Simulation summary

## ordered YAgSe0.25S0.75Te (Pm)
DFT-PBEsol results
cell volume per atom: 25.0 Å^3/atom

## Sc3PdSn2 (P4/mmm)
DFT-PBEsol results
cell volume per atom: 20.5 Å^3/atom

## NbCoSi (Pnma)
DFT (r2SCAN) results
cell volume per atom: 13.2 Å^3/atom

## Sr2RuH6 (Fm-3m)
r2SCAN+SOC results
cell volume per atom: 12.2 Å^3/atom
observed: volume 12.19 Å³/atom (diffraction)

## BaNi2Si (Pmmn)
DFT-PBEsol results
cell volume per atom: 19.2 Å^3/atom

## VC (P-6m2)
DFT (r2SCAN) results
cell volume per atom: 9.3 Å^3/atom
observed: VC (Fm-3m): volume 9.14 Å³/atom (diffraction)

## double perovskite Ba2YNbO6
DFT-PBEsol results
cell volume per atom: 14.9 Å^3/atom
observed: volume 14.99 Å³/atom (diffraction)

## ordered Na0.5Li0.5In0.5Ga0.5S2 (I-4)
SevenNet-0 (machine-learned potential) results
cell volume per atom: 24.1 Å^3/atom

## Ag2HgGeSTe3 (Cm)
DFT (r2SCAN) results
cell volume per atom: 29.8 Å^3/atom

## Lu2Ge2O7 (C2/m)
MACE-MPA-0+D3(BJ) (machine-learned potential) results
cell volume per atom: 13.5 Å^3/atom
observed: Lu2Ge2O7 (P41212): volume 12.57 Å³/atom (diffraction)

## CuAg3Zn2Zr2Se8 (C2)
DFT-PBEsol results
cell volume per atom: 24.2 Å^3/atom

## BaSr3Ir2O8 (Amm2)
SevenNet-l3i5 (machine-learned potential) results
cell volume per atom: 14.7 Å^3/atom